Within r2SCAN+rVV10, tetragonal NiSc2RuTe2 in I-42d is found to have a calculated lowest direct bandgap of 0.75 eV. Within r2SCAN meta-GGA, tetragonal Sc3Ru2Ag3 in P4/mmm is found to have a net magnetic moment μ of 0.00 μB per atom. Within DFT (PBE), HfMnB4 in Cmmm is found to have a V/N of 8.8 Å3/atom. cubic RaZrO3 in Pm-3m was studied in r2SCAN+rVV10, where its V/N equals 15.2 Å3/atom. Within r2SCAN meta-GGA, orthorhombic Y3Tc in Pnma is found to have a mass density of 5.60 g/cm³, an energy relative to competing phases of 7 meV per atom, an atomization energy per atom of 4.71 eV/atom and a density of states at the Fermi level of 0.81 per eV per atom. Within r2SCAN with independent particles and r2SCAN's gap, where absorption reaches 1 per μm, tetragonal Na2CoH5 in P4/mmm (remark: by direct transitions alone, 0.68 eV above the indirect gap) is found to have an absorption onset (α = 1 μm⁻¹) of 1.70 eV. NaCa2N in P63/mmc was studied in phonons alone in PBEsol, at 300 K, where its 300 K mean free path of conduction electrons equals 26.0 nm. Within r2SCAN+rVV10, hexagonal RaMo3S3 in P63/m is found to have a net magnetic moment μ of 0.00 μB per atom. trigonal Mn2CrO6 in P-31m was studied in r2SCAN meta-GGA (remark: the magnetic order is undecided), where its maximum atomic magnetic moment μ_max equals 2.34 μ_B, its spontaneous magnetization equals 0.00 T and its magnitude of the spin polarisation P at the Fermi energy equals 0.0 %. trigonal BaMgAsH in P3m1 was studied in r2SCAN, of the electrons alone, at long wavelengths, where its real part of the refractive index equals 2.680 and its n_max − n_min equals 0.090. Within DFT (PBEsol), monoclinic Pb3SF4 in P2/m is found to have a V/N of 19.2 Å3/atom. Within r2SCAN meta-GGA, LuAu2In in Fm-3m is found to have an intrinsic resistivity at 300 K of 17.5 micro-ohm cm. Within r2SCAN meta-GGA, cubic thulium dihydride in Fm-3m is found to have an E_f of -0.80 eV/atom. In experiments on it, the formation enthalpy is -53.8 kcal/mol (from dissociation pressures). Within HSE06 hybrid DFT, orthorhombic sodium ditungstate in Cmce is found to have a calculated lowest direct bandgap of 5.46 eV. Ba4Sb2ICl in R-3m was studied in r2SCAN+rVV10 with independent particles and HSE06's gap, where its ion-clamped dielectric constant within the independent-particle approximation (IPA) equals 6.31, its polarization anisotropy of the absorption onset equals 0.18 eV and its abs. coeff. (589 nm) equals 10.58 per μm. Within a fit to the RPA's screening (on r2SCAN's bands), chalcopyrite ZnSiAs2 in I-42d is found to have a screening parameter of 1.22 Å⁻¹. Within r2SCAN+rVV10, tetragonal Li5Al6H5 in I4/mmm is found to have a plasma frequency spread Δω_p (max − min) of 8.45 eV. Within r2SCAN+rVV10, orthorhombic niobium dioxide chloride in Pnma is found to have a wavenumber of the softest optical phonon of 26 cm^-1, a maximum zone-center phonon frequency with LO-TO splitting of 928 cm^-1, a total width of the hyperbolic bands of 506 cm^-1 and a lowest IR-active phonon frequency of 98 cm^-1. InGaBr2 in Pmma was studied in optB86b-vdW, where its mass density equals 4.84 g/cm³ and its energy relative to competing phases equals 4 meV per atom. orthorhombic YZrNi2H6 in Amm2 was studied in r2SCAN meta-GGA, where its net magnetic moment μ equals 0.00 μB per atom. monoclinic TeSeO4 in P21 was studied in r2SCAN+rVV10, where its calculated lowest direct bandgap equals 3.45 eV. orthorhombic InSb5 in Immm was studied in r2SCAN+rVV10, where its mass density equals 7.01 g/cm³, its atomization energy per atom equals 2.76 eV/atom and its density of states at the Fermi level equals 0.432 per eV per atom. Within r2SCAN+rVV10, trigonal Rb2CuRhCl6 in P-3m1 is found to have a V/N of 24.1 Å3/atom. trigonal Y2IrI2 in P-3m1 was studied in r2SCAN+rVV10, where its lowest principal plasma energy equals 1.11 eV, its flat-surface solar absorptance equals 69 %, its plasmonic figure of merit −ε′/ε″ at 1550 nm equals 0.19, its spectral reflectance at 1550 nm equals 46 % and its reflectance difference between polarizations at 1550 nm equals 35 points. Within the learned potential PET-MAD, at its own relaxed structure and not DFT's, tetragonal Cu2AuSn2 in I4/mmm is found to have a V_0 (MLIP-relaxed structure) of 18.65 Å3/atom, a MLIP formation energy (MLIP-relaxed structures) of 0.165 eV/atom and a MLIP energy above competing phases (MLIP-relaxed structures) of 220 meV per atom. Within r2SCAN+rVV10, orthorhombic Li2HgBr4 in Pmn21 is found to have a net magnetic moment μ of 0.00 μB per atom. Within r2SCAN meta-GGA, hexagonal NaNbS2 in P63/mmc is found to have a mass density of 4.18 g/cm³, an energy relative to competing phases of -53 meV per atom and an atomization energy per atom of 4.79 eV/atom. Within DFT (PBEsol), tetragonal sodium zinc phosphate in I-4 is found to have a V/N of 13.3 Å3/atom. When NaZnPO4 (P21/c) is measured, the volume is 12.75 Å³/atom (diffraction). triclinic BaCdAs2O7 in P-1 was studied in r2SCAN meta-GGA, where its V/N equals 14.7 Å3/atom. cubic Mg3PbO in Pm-3m was studied in linear response in PBEsol, where its EPC constant λ equals 0.21. hexagonal aluminum monoselenide in P63/mmc was studied in a calculation of effective masses (r2SCAN on HSE06's structure, without spin-orbit coupling), where its effective hole mass m_h* along the direction of smallest mass equals 0.44 m_0, its largest principal effective mass of holes equals 3.93 m_0, its energy separation to the next band at the valence band maximum equals 0.48 eV, its closest approach in energy of the next band to the lowest conduction band in the vicinity of the CBM equals 0.03 eV and its smallest energy separation to the next band among states near the valence band maximum equals 0.23 eV. NiPS4 in P-1 was studied in r2SCAN meta-GGA, where its V/N equals 20.6 Å3/atom.